When AcAsTe (No. 62) is calculated with r2SCAN+rVV10, the density is 7.66 g/cm³, the energy above competing phases is -29 meV/atom and the cohesive energy is 4.64 eV/atom.
We ran HSE on SrBr₂ (No. 58) and found that its calculated band gap is 5.76 eV.
When NiB (No. 139) is calculated with PBEsol, harmonic, the lowest optical phonon at Γ (negative if imaginary) by PBEsol is 185 cm⁻¹, the highest phonon at Γ without the LO shift by PBEsol is 947 cm⁻¹, the lowest phonon among the waves that double the cell (negative if imaginary) by PBEsol is 3 cm⁻¹, the most imaginary phonon (negative, or 0 if there is none) by PBEsol is -39 cm⁻¹ and the top of the phonon spectrum by PBEsol is 947 cm⁻¹.
We ran r²SCAN on V₇O₃ (No. 12) and found that its volume is 11.0 Å³ per atom.
When Ca₂CrF₆ (No. 74) is calculated with GGA-PBE, the formation energy is -3.33 eV per atom.
We ran r²SCAN on Ni₂Si (No. 62) and found that its lowest plasma frequency of any direction is 4.16 eV, its highest plasma frequency of any direction is 4.50 eV, its root-mean-square Fermi velocity is 3.97 10⁵ m/s, its resistivity times mean free path is 11.6 10⁻¹⁶ Ω m², its resistivity times mean free path, along the best axis is 10.5 10⁻¹⁶ Ω m² and its resistivity times mean free path, along the worst axis is 12.9 10⁻¹⁶ Ω m².
We ran r²SCAN on C15 LuCo₂ and found that its volume is 14.6 Å³ per atom. Experimentally, it has a volume of 15.06 Å³/atom (diffraction).
We ran r²SCAN on Na2SiSe3 (P-1) and found that its formation energy is -0.95 eV per atom.
When Tl3Mn4F13 (I4/mmm) is calculated with r²SCAN, the net magnetic moment is 0.00 μB per atom.
We ran HSE on Sm2(CN2)3 (C2/m) (remark: 4f levels left out) and found that its calculated band gap is 3.65 eV.
When K2VF4 (I4/mmm) is calculated with r2SCAN+U, the calculated band gap is 2.34 eV.
We ran HSE on Ra₂BiNbO₆ (No. 8) and found that its net magnetic moment is 0.00 μB per atom.